First-principles data

We ran PET-OMat-S (machine-learned potential) on Zn2IrSc3 (space group I4/mmm) ((001) in-plane biaxial strain of -1%) and found that its strain energy Es is 1.626 meV atom⁻¹ and its ⟨σ∥⟩ (tension positive) is -1.438 GPa.
When Ni2Ag3F7 (space group I4/mmm) (pressurized to 16 GPa) is calculated with DFT-PBEsol, the cell volume per atom is 11.2 Å³/atom.
We ran MS-PBEl on RuBa3O5 (space group Immm) (remark: doubtful: it includes the strain energy of another functional's geometry) and found that its formation enthalpy is -2.10 eV atom⁻¹.
When InCu4Au (space group Cmmm) is calculated with DFT-PBEsol (remark: without LO-TO splitting), the highest phonon wavenumber at q = 0 (without LO–TO splitting) is 221 cm-1.
We ran PET-OMAD-S (machine-learned potential) on Zn2PbMg3S6 (space group P1) and found that its cell volume per atom is 21.9 Å³/atom.
We ran DFT (r2SCAN) on Ca4Ni4Al (space group C2/m) and found that its a-axis lattice constant is 10.60 Å, its unit-cell edge length b is 4.104 Å, its lattice parameter c is 8.896 Å, its volumetric mass density is 3.817 g cm⁻³, its ⟨dNN⟩ is 2.589 Å and its conventional unit-cell parameter β is 108.3 degrees.
When RuCo4Cu3 (space group Cm) is calculated with DFT-PBEsol, the computed band gap is 0.00 eV.
When SiCl3 (space group R-3) (+2.25% [1-100]/[11-20] shear strain) is calculated with r2SCAN+D3(BJ) (remark: doubtful), the directionally averaged hole effective mass (harmonic mean) is 2.321 m_0.
We ran DFT-PBEsol on Fe3Co2PtNi2 (space group Fmmm) and found that its bulk modulus B is 226 GPa.
We ran vdW-DF-C09 on HfPt2S6 (space group C2/m) and found that its electron effective mass is 0.87 m_0.
We ran DFT-PBEsol on Ga2CuIr2CrTi2 (space group P-4m2) and found that its a-axis lattice constant is 4.250 Å, its lattice parameter c is 6.035 Å, its volumetric mass density is 11.20 g cm⁻³, its ⟨dNN⟩ is 2.595 Å, its shortest Cu–X distance (X in the first shell) is 2.603 Å and its d_max from Cu to its first coordination shell is 2.624 Å.
When ZnNiCl6 (space group R-3) (at the lattice parameters of NiCuCl6) is calculated with hybrid DFT (HSE06), the computed band gap is 1.23 eV.
When NiPdPt2Sc4 (space group R-3m) (pressurized to 8 GPa) is calculated with DFT (r2SCAN), the a-axis lattice constant is 4.530 Å, the lattice parameter c is 22.18 Å, the volumetric mass density is 9.291 g cm⁻³ and the ⟨dNN⟩ is 2.731 Å.
We ran MACE-MPA-0+D3(BJ) (machine-learned potential) on Bi2Sr3S6 (space group R-3m) and found that its elastic constant C44 is 24.87 GPa and its VRH Poisson's ratio is 0.240.
In the lab, LiCl (Fm-3m) shows a highest zone-centre phonon of 201 cm⁻¹ (film, far-infrared transmission). When rock-salt LiCl is calculated with DFT (LDA) (remark: without LO-TO splitting), the highest phonon wavenumber at q = 0 (without LO–TO splitting) is 229 cm-1.
When ordered Hf0.4Zr0.4Ti0.2O2 (space group R3m) is calculated with DFT (r2SCAN), the directionally averaged hole effective mass (harmonic mean) is 0.830 m_0.
We ran MGGAC on Pt4ScMgSi2 (space group Amm2) and found that its density of electronic states g(E) within roughly 0.2 eV on either side of the Fermi level is 0.290 states/eV per atom.
We ran vdW-DF-cx on Hf6Si2BC (space group C2/m) and found that its density of electronic states g(E) within roughly 0.2 eV on either side of the Fermi level is 0.546 states/eV per atom.
When TiCu2S2Te (space group Imm2) is calculated with MACE-MPA-0 (machine-learned potential), the formation enthalpy is -0.55 eV atom⁻¹.
We ran hybrid DFT (HSE06) on Ba2YInAg2S2Se4 (space group C2/m) (+1.5% uniaxial strain along [100]) and found that its computed band gap is 1.40 eV.
When NaP3O4Br2 (space group Amm2) is calculated with MACE-MPA-0 (machine-learned potential), the formation enthalpy is -1.03 eV atom⁻¹.
When AlZnCoBa (space group R3m) is calculated with DFT (r2SCAN), the computed band gap is 0.00 eV.
We ran TM on Cu3Nb (space group Fm-3m) and found that its density of electronic states g(E) within roughly 0.2 eV on either side of the Fermi level is 0.372 states/eV per atom and its Fermi velocity averaged over the Fermi surface is 4.049 10⁵ m/s.
When Cu3PdMg4 (space group P4/mmm) is calculated with r2SCAN-L, the cell volume per atom is 15.4 Å³/atom.
Experiment gives GaAgO2 (R-3m) an optical gap of 2.4 eV (powder, optical onset). We ran hybrid DFT (HSE06) on delafossite GaAgO2 (space group R-3m) and found that its computed band gap is 2.04 eV.
When BiCoLa4Sb (space group Amm2) (under uniaxial strain of -1.5% in the [100] direction) is calculated with hybrid DFT (HSE06), the computed band gap is 0.00 eV.
When MoF6 (space group P-31m) (pressurized to 2 GPa) is calculated with vdW-DF2, the computed minimum vertical band gap is 3.661 eV.
We ran DFT (r2SCAN) on ZnCsP (space group P-6m2) (under uniaxial strain of -2.4% in the [1-100] direction) and found that its computed band gap is 0.94 eV.
When CoTaSc2 (space group Imm2) ((010) in-plane biaxial strain of +1%) is calculated with DFT-PBEsol, the cell volume per atom is 17.9 Å³/atom.
We ran DFT (r2SCAN) on ScSiGeTaO8 (space group I-4m2) ((001) in-plane biaxial strain of +2.4%) and found that its directionally averaged hole effective mass (harmonic mean) is 2.570 m_0, its strain energy Es is 13.41 meV atom⁻¹ and its ⟨σ∥⟩ (tension positive) is 8.306 GPa.
We ran SCAN on CdSn3Se2Te2 (space group R3m) and found that its cell volume per atom is 28.8 Å³/atom.
We ran optB86b-vdW on IAtCl2 (space group P-1) (pressurized to 1.5 GPa) and found that its computed band gap is 0.58 eV.